Measurements on AlF3 (R-3c) find a volume of 10.90 Å³/atom (diffraction). At the r2SCAN+SOC level, AlF3 (Pm-3m) shows a volume of 11.6 Å³ per atom. According to Stillinger-Weber (force field), CdHg4Se5 (I-4m2) has a volume of 28.1 Å³ per atom. At the SevenNet-0 (machine-learned potential) level, Ag3 Al5 Cu4 (No. 35) shows a volume of 15.3 Å³ per atom. In experiments on LiTaO3 (R3c), the volume is 10.56 Å³/atom (diffraction). According to SevenNet-0 (machine-learned potential), LiTaO3 (R-3c) has a volume of 11.0 Å³ per atom.